Calculated properties

Formula; Symmetry; System; Theory; Mean atomic volume [A^3/atom]; experiment
Ti2PtSe2Te4; #156; -1.5% strain applied along the [11-20] axis; rev-vdW-DF2; 25.0; -
TaSiGe2; #156; -; PET-OMat-S (machine-learned potential); 22.8; -
CdZn2S3; R3; -2% biaxial strain in the (0001) plane; Stillinger-Weber (force field); 20.9; -
YCu2Lu; #225; -; PBE+U; 20.4; -
Sc2InHf2N5; #166; +1% strain applied along the [11-20] axis; MACE-MPA-0 (machine-learned potential); 13.6; -
PtPd2NiSi2; #115; +0.75% equibiaxial strain in (100); PBEsol; 14.6; -
alpha-arsenic; -; -; PBE+D3(BJ); 20.9; volume 21.30 Å³/atom (4 K, diffraction)
Ge2Sb2Te5 (GST); #8; +1% equibiaxial strain in (001); PBE; 32.7; -